Q: What does DFT (PBE) give for rutile vanadium dioxide?
A: The C13 is 146.1 GPa, the C33 is 443.3 GPa, the C44 is 126.8 GPa, the Voigt-Reuss-Hill Poisson ratio ν_VRH is 0.279, the polycrystalline P-wave velocity is 9.103 km/s and the S-wave velocity of the polycrystalline material is 5.041 km/s.

Task: estimate the PBE+D3(BJ) result for Zr2S3Se (#156).
Answer: C13 9.14 GPa, C33 46.21 GPa, C44 12.89 GPa and Voigt-Reuss-Hill Poisson ratio ν_VRH 0.215

Task: estimate the DFT (PBEsol) result for TaCo2Al (#123).
Answer: C13 163.4 GPa, C33 325.6 GPa, C44 125.2 GPa, Voigt-Reuss-Hill Poisson ratio ν_VRH 0.303, polycrystalline P-wave velocity 5.667 km/s and S-wave velocity of the polycrystalline material 3.010 km/s

Task: estimate the DFT (PBEsol) result for Na2HCl (#166).
Answer: C13 13.19 GPa, C33 44.26 GPa, C44 16.03 GPa, Voigt-Reuss-Hill Poisson ratio ν_VRH 0.251, polycrystalline P-wave velocity 4.744 km/s and S-wave velocity of the polycrystalline material 2.735 km/s

In the lab, ScAlO3 (Pnma) shows a transverse speed of sound of 4.86 km/s (polycrystal, bulk density 4.15 g/cm3). In the lab, ScAlO3 (perovskite, Pnma) shows a longitudinal speed of sound of 10.08 km/s (isotropic aggregate value).
Task: estimate the DFT (PBEsol) result for scandium aluminate (ScAlO3) (#160).
Answer: C13 148.5 GPa, C33 306.6 GPa, C44 124.6 GPa, Voigt-Reuss-Hill Poisson ratio ν_VRH 0.296, polycrystalline P-wave velocity 9.338 km/s and S-wave velocity of the polycrystalline material 5.024 km/s

Task: estimate the DFT (PBEsol) result for SnSi9 (I-4).
Answer: C13 58.29 GPa, C33 143.5 GPa, C44 67.77 GPa, Voigt-Reuss-Hill Poisson ratio ν_VRH 0.233, empirically estimated Vickers hardness 8.459 GPa and polycrystalline P-wave velocity 7.442 km/s

Q: What does DFT (PBE) give for LiSbS2 (#164)?
A: The C13 is 15.36 GPa, the C33 is 75.18 GPa, the C44 is 14.39 GPa, the Voigt-Reuss-Hill Poisson ratio ν_VRH is 0.277, the polycrystalline P-wave velocity is 4.342 km/s and the S-wave velocity of the polycrystalline material is 2.410 km/s.

Task: estimate the DFT (PBEsol) result for zinc germanium nitride (ZnGeN2) (#166).
Answer: C13 94.11 GPa, C33 419.9 GPa, C44 55.79 GPa, Voigt-Reuss-Hill Poisson ratio ν_VRH 0.295, polycrystalline P-wave velocity 6.970 km/s and S-wave velocity of the polycrystalline material 3.761 km/s

Task: estimate the GFN1-xTB (tight binding) result for WMoS2Se2 (#187).
Answer: C13 11.94 GPa, C33 78.30 GPa, C44 9.36 GPa and Voigt-Reuss-Hill Poisson ratio ν_VRH 0.266

Task: estimate the DFT (PBEsol) result for SnCdF4 (#166).
Answer: C13 80.90 GPa, C33 136.2 GPa, C44 33.64 GPa, Voigt-Reuss-Hill Poisson ratio ν_VRH 0.393, polycrystalline P-wave velocity 4.627 km/s and S-wave velocity of the polycrystalline material 1.944 km/s

Q: What does DFT (PBE) give for RhCuAl2 (#123)?
A: The C13 is 129.8 GPa, the C33 is 182.3 GPa and the C44 is 99.41 GPa.

As measured, NbSi2 (P6422) has a Poisson's ratio of 0.18 (single crystal, isotropic average of resonant ultrasound elastic constants).
Task: estimate the DFT (PBEsol) result for C11b NbSi2 (I4/mmm).
Answer: C13 102.0 GPa, C33 414.3 GPa, C44 191.2 GPa, Voigt-Reuss-Hill Poisson ratio ν_VRH 0.194, polycrystalline P-wave velocity 8.080 km/s and S-wave velocity of the polycrystalline material 4.978 km/s